Computed values

## NaPS3 [C2/m]
DFT (PBE) results
heat of formation: -0.59 eV/atom

## AgZnF3 [#63], at 16 gigapascals
MACE-MPA-0 (machine-learned potential) results
V/N: 11.2 Å³ per atom
measured: AgZnF3 (Pm-3m) at ambient pressure: volume = 11.77 Å³/atom (diffraction)

## MgHf2O5 [#63], (010) biaxial strain, ε = -1%
SevenNet-0 (machine-learned potential) results
V/N: 13.3 Å³ per atom

## L12 TaCo3 [Pm-3m]
DFT (PBE) results
K0: 248 GPa